DFT results

[DFT-HSE06] 6H-ZnS in P63mc, Sc substituting for Zn (site 2 of 3), 1 in 18: calculated gap between the highest occupied and lowest unoccupied levels = 0.000 eV, cell spin magnetic moment = 1 μB
[DFT-r2SCAN] Ru₂CoAg in P3m1, (11-20) surface, thickness t = 8.1 Å (remark: doubtful): work function = 4.23 eV
[HISS] ordered Ga₀.₅Al₀.₅Bi in R3m, (11-20) surface, thickness t = 9.0 Å: calculated Eg (direct) = 1.017 eV
[DFT-r2SCAN] MgTiTa in P4/nmm, (110) surface, thickness t = 9.2 Å: ⟨dNN⟩ = 2.787 Å, separation of the film's two opposite outermost atomic planes = 6.958 Å, smallest interatomic separation = 2.675 Å
[DFT-r2SCAN] Ca₂MnSe₃ in Cmcm, point defect Ga_Mn, sublattice concentration 1/6: cell spin magnetic moment = 24 μB, largest local magnetic moment (spin contribution) = 4.287 μB
[r2SCAN+D4] AuAg in P-3m1, neutral Au-on-Ag antisite, 36-atom cell (remark: doubtful): DOS near EF (about ±0.4 eV) = 0.322 states/eV per atom
[r2SCAN+SOC] Cu₂HgSnS₂Te₂ in Fmm2: DOS near EF (about ±0.4 eV) = 0.144 states/eV per atom
[DFT-PBEsol] Ni5O8 in C2/m (remark: not the ground state): calculated bandgap = 0.00 eV
[r2SCAN+rVV10] Co3Ga2Al in P4/mmm: DOS near EF (about ±0.2 eV) = 0.539 states/eV per atom
[r2SCAN+D3(BJ)] Mo₃Zn₂N in P4₁32: calculated gap between the highest occupied and lowest unoccupied levels = 0.000 eV
[PET-OMat-S (machine-learned potential)] NbRh₂Al in P4/mmm, (110) surface, thickness t = 8.1 Å: specific surface energy = 2.21 J m-2
[DFT-r2SCAN] MAX-phase Ti₂GaN, point defect Bi_Ti, sublattice concentration 1/16: lattice constant a = 3.021 Å, lattice constant c = 13.62 Å, average nearest-neighbor distance at the 3-coordinate dopant site = 2.674 Å, volume change per atom = 4.415 %
[DFT-HSE06] NbPtB in Cmcm, P substituting for B, 1 in 10: DOS near EF (about ±0.4 eV) = 0.300 states/eV per atom
[HISS] MgCo4Ga3 in R-3m, (11-20) surface, 4.0 Å film: magnetic moment per atom = 0.98 μB per atom
[PBEsol+DMFT] RhNiCu₂ in C2/m: largest persistent d-electron local moment in the paramagnet = 0.268 μB, maximum short-time (τ = 0) d-shell moment = 1.197 μB, mass enhancement m*/m = 1.531
[DFT-HSE06] ordered Mg₀.₂₅Hg₀.₇₅Te in P-43m: calculated maximum bandgap in the neighbourhood of the Fermi energy = 0.795 eV, calculated gap between the highest occupied and lowest unoccupied levels = 0.795 eV
[DFT-HSE06] La₂MoO₆ in I4₁/acd, point defect S_O (4-fold site), sublattice concentration 1/24: calculated maximum bandgap in the neighbourhood of the Fermi energy = 2.494 eV, calculated gap between the highest occupied and lowest unoccupied levels = 2.494 eV [experiment: La2MoO6 (I41/acd): optical gap 3.65 eV (at an unstated temperature, by reflection spectroscopy, on a powder)]
[DFT-HSE06] MgCd2ZnO4 in P1, neutral Mg vacancy, 32-atom cell: calculated gap between the highest occupied and lowest unoccupied levels = 0.940 eV, cell spin magnetic moment = 2 μB, largest local magnetic moment (spin contribution) = 0.675 μB
[DFT-HSE06] RbCaCO3F in P-6m2, (11-20) surface, 12.8 Å film: ⟨dNN⟩ = 1.792 Å, separation of the film's two opposite outermost atomic planes = 12.31 Å, smallest interatomic separation = 1.257 Å
[r2SCAN+rVV10] La₂AgSi in P2₁/m, (010) surface, thickness t = 4.4 Å: work function = 2.63 eV
[DFT-r2SCAN] NaTlCl4 in I41/a: me* = 0.51 m₀
[DFT-PBEsol] CeAgSi₂ in Cmcm: lattice constant a = 4.128 Å, length of lattice vector b = 17.52 Å, lattice constant c = 4.130 Å, ρ = 6.764 g cm⁻³, ⟨dNN⟩ = 2.549 Å, smallest interatomic separation = 2.302 Å
[DFT-r2SCAN] Al₇As₂Sb₅ in Cm, neutral point defect Vac_Al (site 2 of 7), calculated in a cell of 42 atoms (remark: doubtful: the moment doesn't fit the electron count, so bands are partly filled on this k-mesh): cell spin magnetic moment = 1.263 μB, largest local magnetic moment (spin contribution) = 0.220 μB
[DFT (LDA)] ZrMoGe in Pnma, (100) surface, thickness t = 7.0 Å (remark: doubtful: it includes the strain energy of another functional's geometry): specific surface energy = 2.93 J m-2
[DFT (LDA)] CdZnO2 in Pna21, (010) surface, 13.7 Å film: calculated bandgap = 0.49 eV
[LDA+U] LiNbO3-type magnesium titanium trioxide, point defect Cu_Mg, sublattice concentration 1/8: cell spin magnetic moment = 1 μB, largest local magnetic moment (spin contribution) = 0.670 μB
[DFT-r2SCAN] K3Na3Bi2 in P3m1, (11-20) surface, 5.6 Å film: calculated Eg (direct) = 0.512 eV
[DFT-HSE06] GdVO4 in I41/amd: calculated maximum bandgap in the neighbourhood of the Fermi energy = 4.552 eV, calculated gap between the highest occupied and lowest unoccupied levels = 4.552 eV, largest local magnetic moment (spin contribution) = 6.949 μB
[DFT-r2SCAN] Sc₂WBiO₈ in Cmmm: DOS near EF (about ±0.4 eV) = 0.110 states/eV per atom
[DFT-HSE06] CdZn2S3 in Imm2, neutral Zn-on-Cd antisite, 30-atom cell, from the pure elements (remark: doubtful: it includes the strain energy of another functional's geometry): defect formation energy = -0.40 eV
[DFT-r2SCAN] Ti₃Bi in I4/mcm, (100) surface, thickness t = 10.7 Å: DOS near EF (about ±0.2 eV) = 1.240 states/eV per atom
[DFT-PBEsol] SnSi₃CGe₃ in Pmm2, neutral point defect Ge_Sn, calculated in a cell of 32 atoms: DOS near EF (about ±0.4 eV) = 0.180 states/eV per atom